In the lab, MgTi2O5 (Cmcm) shows a formation enthalpy of -2508 kJ/mol (powder, 298 K, quoted from thermochemical tables). When MgTi2O5 (Cc) is calculated with r2SCAN, the formation energy is -3.27 eV per atom.
We ran r2SCAN on delafossite AgRhO2 (R-3m) and found that its formation energy is -0.73 eV per atom.
When Nb$_{5}$SiBi$_{2}$ (I4/mcm, no. 140) is calculated with r2SCAN, the formation energy is -0.13 eV per atom.
When Zn2AuGaSe4 (I-42m) is calculated with r2SCAN, the formation energy is -0.61 eV per atom.
When TlBa$_{2}$BiAsF$_{5}$ (P3m1, no. 156) is calculated with rev-vdW-DF2, the formation energy is -2.70 eV per atom.
When PaB$_{12}$ (P6$_{3}$/mmc, no. 194) is calculated with r2SCAN, the formation energy is -0.20 eV per atom.
We ran r2SCAN on TiNb2O3 (P4/mmm) and found that its formation energy is -2.41 eV per atom.
When KVMoO6 (Cm) is calculated with r2SCAN+rVV10, the formation energy is -2.29 eV per atom.
We ran SCAN on ullmannite-type IrSbSe and found that its formation energy is -0.52 eV per atom.
When Sc$_{8}$MoB$_{12}$O$_{3}$ (P-3m1, no. 164) is calculated with r2SCAN, the formation energy is -1.45 eV per atom.
We ran HSE06 on Ca11Si6C6 (P21/c) and found that its formation energy is -0.26 eV per atom.
When glaserite-type K$_{3}$NaMo$_{2}$O$_{8}$ (P-3m1, no. 164) is calculated with r2SCAN+rVV10, the formation energy is -2.29 eV per atom.
When K$_{2}$C$_{8}$(BH$_{4}$) (R3m, no. 160) is calculated with PBEsol, the formation energy is -0.19 eV per atom.
We ran r2SCAN+rVV10 on ScZr$_{2}$Ti$_{3}$CuTe$_{2}$ (Amm2, no. 38) and found that its formation energy is -0.58 eV per atom.
We ran r2SCAN on AlSi$_{4}$C$_{4}$N (Cmc2$_{1}$, no. 36) and found that its formation energy is -0.54 eV per atom.
When ordered PtHg$_{0.5}$Cd$_{0.5}$ (I4/mmm, no. 139) is calculated with r2SCAN, the formation energy is -0.22 eV per atom.